Simulation summary

double perovskite Ba2YNbO6, +0.8% biaxial strain in the (001) plane / PET-OMAD-S (machine-learned potential) / energy relative to the unstrained cell: 1.826 meV/atom / mean in-plane stress, positive in tension: 2.420 GPa
LuBiO4 (I41/a) / BLYP (remark: doubtful: it includes the strain energy of another functional's geometry) / formation energy: -1.88 eV/atom
Cu2SnTe3 (Imm2), +1.5% biaxial strain in the (010) plane, other dimensions held / HSE06 hybrid DFT / energy relative to the unstrained cell: 4.478 meV/atom / mean in-plane stress, positive in tension: 1.590 GPa
MoReS4 (#59) / r2SCAN+D3(BJ) / volume: 17.7 Å³/atom
hcp Al (#194), at 5 GPa / DFT (PBEsol) / density of states within about 0.2 eV of the Fermi level: 0.408 states/eV per atom / mean Fermi velocity: 14.47 10⁵ m/s / enthalpy relative to the bcc structure: -73.89 meV/atom
CsKGe2As2 (P3m1) / DFT (PBEsol) / formation energy: -0.29 eV/atom
HfMo2Si2C5 (#156) / HSE06 hybrid DFT (remark: doubtful: it includes the strain energy of another functional's geometry) / formation energy: 0.10 eV/atom
TaCo4Ge6 (#121) / r2SCAN meta-GGA (remark: doubtful: the average over energy may be far from the value at the Fermi level itself, and can even change the other way) / density of states within about 0.4 eV of the Fermi level: 0.495 states/eV per atom
Hf2Pt2Co2ZnGa (P-4m2), at 1.5 GPa / r2SCAN meta-GGA / net magnetic moment: 0.38 μB/atom
Ga2AlN3 (#156), +2% biaxial strain in the (0001) plane / r2SCAN meta-GGA / theoretical smallest direct gap: 2.742 eV; vs experiment: Ga2AlN3 (alloy, P63mc): band gap 4.09 eV (film, photoluminescence peak)
KNbO3 (#221), at 16 GPa / r2SCAN meta-GGA / volume: 11.9 Å³/atom; vs experiment: KNbO3 (P4mm) at ambient pressure: volume 12.98 Å³/atom (diffraction)
MoFe3 (#221) / DFT (PBEsol) / net magnetic moment: 0.43 μB/atom